Computed values

| Crystal | Symmetry | System | Method | Remark | Result | observed |
|---|---|---|---|---|---|---|
| hcp Zr | - | -1.2% uniaxial strain along [11-20] | PET-OMat-S (machine-learned potential) | - | energy relative to the unstrained structure 0.779 meV atom⁻¹; uniaxial stress σ (positive in tension) -0.825 GPa | - |
| CoCuAl3 | P3m1 | - | EAM (force field) | - | compression modulus 90 GPa | - |
| Sn3Si5 | P-4m2 | - | GFN1-xTB (tight binding) | - | lowest q = 0 optical phonon frequency ν_opt (minus sign if imaginary) 22.92 cm-1 | - |
| SnSi5 | #119 | - | GFN1-xTB (tight binding) | - | elastic tensor component C44 41.90 GPa; Poisson's ratio (Hill) 0.306; Vickers hardness predicted by an empirical model 5.448 GPa; longitudinal sound speed in the polycrystalline material 6.490 km/s; transverse elastic wave velocity in the polycrystal 3.431 km/s; elastic-constant Debye temperature T_D 399.2 K | - |
| YTlS2 | #166 | on the lattice of TlBiS2 | GGA-PBEsol | - | average nearest-neighbor distance ⟨d_NN⟩ 2.873 Å; mean distance between the yttrium site and the 6 closest atoms 2.760 Å | - |
| Cd4SeTe3 | P-4m2 | on the lattice of Hg4SeTe3 | PBEsol0 | - | calculated smallest valence-to-conduction band gap at the same k-point 1.840 eV | - |
| rock salt InTe | - | at 6 GPa | PW91 | - | volume per atom 27.6 A^3/atom | InTe (Fm-3m) at ambient pressure: volume = 29.22 Å³/atom (diffraction) |
| Zn4SeS3 | #215 | - | GGA-PBE | - | ΔH_mix relative to ZnSe (F-43m) and ZnS (F-43m) 7.911 meV atom⁻¹ | - |
| BaMg2Sb2 | P-3m1 | -0.8% biaxial strain in the (0001) plane | PBE+D3 | - | volume per atom 31.9 A^3/atom | unstrained BaMg2Sb2 (P-3m1): volume = 31.92 Å³/atom (diffraction) |
| NbTaC2 | #123 | - | MACE-MPA-0 (machine-learned potential) | without LO-TO splitting | top zone-centre optical mode 538 cm-1 | - |
| fluorite-type In2Au | - | +1% uniaxial strain along [001] | SevenNet-0 (machine-learned potential) | - | volume per atom 25.0 A^3/atom | unstrained In2Au (Fm-3m): volume = 22.91 Å³/atom (diffraction) |
| LiCu2Ge | Fm-3m | - | PET-OMAD-S (machine-learned potential) | - | volume per atom 12.2 A^3/atom | volume = 12.78 Å³/atom (diffraction) |
| WTaGe2Si2 | P4mm | - | GGA-PBEsol | - | Poisson's ratio (Hill) 0.180; longitudinal sound speed in the polycrystalline material 6.134 km/s; transverse elastic wave velocity in the polycrystal 3.832 km/s; elastic-constant Debye temperature T_D 514.3 K | - |
| hexagonal MgB2 | - | - | GGA-PBE | - | DOS within ~0.2 eV of E_F 0.235 states/eV per atom; mean Fermi velocity ⟨v_F⟩ 8.350 10⁵ m/s; orientationally averaged unscreened plasma frequency 7.035 eV; Drude plasma frequency for light polarized in the basal plane 7.154 eV; unscreened plasma frequency along c 6.790 eV; directionally averaged resistivity–mean free path product 9.103 10⁻¹⁶ Ω m² | plasma energy = 6.3 eV (roughly, along c, from the spectral weight below 1.7 eV, at room temperature, by ellipsometry and reflectivity, on a single crystal), plasma energy = 6.3 eV (in the basal plane, 295 K, ellipsometry and reflectivity) |
| B2 RuGa | - | - | optB88-vdW | - | volume per atom 14.0 A^3/atom | volume = 13.64 Å³/atom (diffraction) |
| bcc K | - | - | PET-OMAD-S (machine-learned potential) | - | volume per atom 70.6 A^3/atom | volume = 71.77 Å³/atom (66 K, diffraction) |
| α-ThSi2-type CaSi2 | - | - | GGA-PBEsol | - | c-axis resistivity scaling figure of merit (ρ_0λ) 30.66 10⁻¹⁶ Ω m²; energy relative to the R-3m phase -7.93 meV atom⁻¹ | - |
| CdTe | #36 | - | GGA-PBE | - | volume per atom 35.9 A^3/atom | CdTe (F-43m): volume = 34.01 Å³/atom (diffraction) |
| cubic TaKO3 | - | at 20 GPa | PET-OMat-S (machine-learned potential) | - | volume per atom 12.0 A^3/atom | TaKO3 (Pm-3m) at ambient pressure: volume = 12.69 Å³/atom (298 K, diffraction) |
| antifluorite Li2O | - | +1.2% biaxial strain in the (111) plane | PET-OMat-S (machine-learned potential) | - | volume per atom 8.4 A^3/atom | unstrained Li2O (Fm-3m): volume = 8.23 Å³/atom (diffraction) |
| Mo2NbTi | #225 | - | r²SCAN | - | bulk resistivity at room temperature 13.8 μΩ·cm | - |
| antifluorite Na2Se | #225 | at 2 GPa | GGA-PBEsol | - | lowest q = 0 optical phonon frequency ν_opt (minus sign if imaginary) 181.4 cm-1; average lattice thermal conductivity at 300 K 6.615 W/mK; directionally averaged lattice thermal conductivity at 300 K without isotope scattering 6.710 W/mK | - |
| rock salt TiN | - | +2% uniaxial strain along [111], other dimensions held | SevenNet-l3i5 (machine-learned potential) | - | energy relative to the unstrained structure 5.417 meV atom⁻¹; uniaxial stress σ (positive in tension) 9.002 GPa | - |
| GaScN2 | #156 | - | PET-OMat-S (machine-learned potential) | - | formation enthalpy -1.06 eV per atom | - |